{"compound": "Au2Cu", "system": "(001)-cut slab, ca. 11 Å thick, outermost gold exchanged for palladium", "method": "hybrid DFT (HSE06)", "DOS within ~0.2 eV of E_F [states/eV per atom]": 0.285}
{"compound": "GeAsSe", "space_group": "C2/m", "system": "isolated sheet, 3 layers thick", "method": "r²SCAN+D3(BJ)-ATM", "electron affinity χ [eV]": 4.21}
{"compound": "Na3LiO4", "space_group": "Cm", "method": "PBEsol+D3", "calculated energy gap [eV]": 2.28}
{"compound": "HfTe2", "space_group": "P-3m1", "system": "(0001) biaxial strain, ε_∥ = -2.4%", "experiment": "unstrained HfTe2 (1T, P-3m1): a = 3.95, c = 6.69 Å", "method": "rev-vdW-DF2", "a [angstrom]": 3.841, "c [angstrom]": 6.783}
{"compound": "Ac4CoCl5", "space_group": "Immm", "system": "(100) surface, 8.0 Å film", "method": "hybrid DFT (HSE06)", "calculated lowest direct band-gap energy E_dir [eV]": 0.444}
{"compound": "Ba2ZnO3", "space_group": "C2/c", "system": "Ge_{O} (site 1 of 4), 1 out of 12", "method": "hybrid DFT (HSE06)", "ΔE_sub [eV]": 5.78}
{"compound": "CuSbSnS4", "space_group": "Imma", "system": "Pb_{Sn}, 1 out of 4", "method": "DFT (r2SCAN)", "DOS within ~0.4 eV of E_F [states/eV per atom]": 0.303}
{"compound": "MnPdGa2", "space_group": "P4/mmm", "method": "HSE12s", "total magnetic moment per atom [μ_B/atom]": 0.85}
{"compound": "Y2GaSi2", "space_group": "P4/mbm", "system": "Cu_{Ga}, 1 out of 6", "method": "DFT (r2SCAN)", "a [angstrom]": 6.906, "c [angstrom]": 4.259, "⟨d_NN⟩ (dopant site, 4-fold coordination) [angstrom]": 2.652, "relative variation of the volume per atom [%]": -1.268}
{"compound": "Ba2GeBi2", "space_group": "C2/m", "method": "PET-OMAD-S+D3(BJ) (machine-learned potential)", "E_f [eV atom⁻¹]": -0.71}
{"compound": "CdO", "space_group": "Pm-3n", "system": "neutral V_{Cd}, cadmium-rich, 24 atoms/cell", "method": "revTPSS", "E_f [eV]": 4.59}
{"compound": "TiNb2TaCo4Si4", "space_group": "Pmm2", "method": "hybrid DFT (HSE06)", "DOS within ~0.4 eV of E_F [states/eV per atom]": 0.493}
{"compound": "BaMgS2O8", "space_group": "R-3", "system": "Nb substituting for S, 1 in 8", "method": "DFT-PBEsol", "calculated widest band gap in the vicinity of the Fermi level [eV]": 5.219, "calculated gap between the highest occupied and lowest unoccupied levels [eV]": 0.000}
{"compound": "Ni2As", "space_group": "Fm-3m", "method": "HSEsol", "calculated energy gap [eV]": 0.00}
{"compound": "Cs2PtH4", "space_group": "P42/mnm", "system": "neutral V_{Cs}, 28-atom host supercell", "method": "DFT-PBEsol", "total spin magnetic moment of the cell [μ_B]": 0.999, "largest single-site spin moment (m_max) [μ_B]": 0.187}
{"compound": "K2PdS2 (100)", "space_group": "Pbam", "system": "film 6.8 angstroms in thickness", "method": "PBEsol+DMFT", "calculated energy gap [eV]": 1.56}
{"compound": "Pt3Bi2Se2", "space_group": "I213", "system": "Sn substituting for Pt, 1 in 12", "method": "hybrid DFT (HSE06)", "DOS within ~0.4 eV of E_F [states/eV per atom]": 0.243}
{"compound": "NiRu2Si2", "space_group": "Pmma", "method": "DFT (r2SCAN)", "DOS within ~0.4 eV of E_F [states/eV per atom]": 0.756}
{"compound": "cubic CaSiO3 perovskite", "space_group": "Pm-3m", "system": "Pd substituting for Ca, 1 in 8", "method": "DD-r²SCANH", "total spin magnetic moment of the cell [μ_B]": 2, "largest single-site spin moment (m_max) [μ_B]": 1.623}
{"compound": "Ba2CuF6", "space_group": "Cmce", "method": "DFT (r2SCAN)", "largest single-site spin moment (m_max) [μ_B]": 0.751}
{"compound": "YTiIr2Al (100)", "space_group": "I-4m2", "system": "film 6.0 angstroms in thickness", "method": "MACE-MPA-0 (machine-learned potential)", "specific surface energy [J m⁻²]": 1.53}
{"compound": "Heusler TiCu2Al", "system": "Na_{Cu}, 1 out of 16", "method": "DFT-PBEsol", "DOS within ~0.4 eV of E_F [states/eV per atom]": 0.475}
{"compound": "Mg5In2Ga (100)", "space_group": "I4/mmm", "system": "film 4.5 angstroms in thickness", "method": "DFT-PBEsol", "vacuum work function [eV]": 3.80}
{"compound": "CrPSe4", "space_group": "P-1", "method": "r²SCAN+rVV10", "a [angstrom]": 6.192, "cell length b [angstrom]": 6.892, "c [angstrom]": 7.181}
{"compound": "LuAlSi", "space_group": "Cmcm", "system": "(100) surface, 7.9 Å film", "method": "DFT-PBEsol", "vacuum work function [eV]": 3.81}
{"compound": "MoRh3Zn2", "space_group": "P4/mmm", "method": "DFT-PBEsol", "minimum optical phonon frequency ω_min at the Γ point (imaginary modes negative) [1/cm]": 102.6}
{"compound": "wolframite-type FeWO4 (001)", "system": "film 4.9 angstroms in thickness", "method": "hybrid DFT (HSE06)", "VBM depth below vacuum [eV]": 6.54}
{"compound": "Sn2S3Te", "space_group": "P1", "system": "neutral V_{S} (site 2 of 6), 24-atom host supercell", "method": "r²SCAN+D3(BJ)", "DOS within ~0.4 eV of E_F [states/eV per atom]": 0.147}
{"compound": "TaSn3S2Se6", "space_group": "P3m1", "system": "neutral S vacancy (next to 3 Ta), 36-atom cell, from the pure elements", "method": "PET-MAD-S 1.6 (machine-learned potential)", "remark": "doubtful: it includes the strain energy of another functional's geometry", "E_f [eV]": 2.68}
{"compound": "CaLa4Ag5 (110)", "space_group": "P4/mmm", "system": "film 10.5 angstroms in thickness", "method": "hybrid DFT (HSE06)", "DOS within ~0.2 eV of E_F [states/eV per atom]": 0.754}
{"compound": "In3Al2Sb5", "space_group": "R3m", "method": "WC", "remark": "doubtful: it includes the strain energy of another functional's geometry", "E_f [eV atom⁻¹]": -0.08}
{"compound": "InGaN2", "space_group": "Cm", "system": "Ge_{In} (site 2 of 4), 1 out of 8", "experiment": "In0.5Ga0.5N (alloy, wurtzite, P63mc): band gap 1.75 eV (film, 295 K, optical absorption)", "method": "DFT-PBEsol", "calculated widest band gap in the vicinity of the Fermi level [eV]": 0.349, "calculated gap between the highest occupied and lowest unoccupied levels [eV]": 0.000}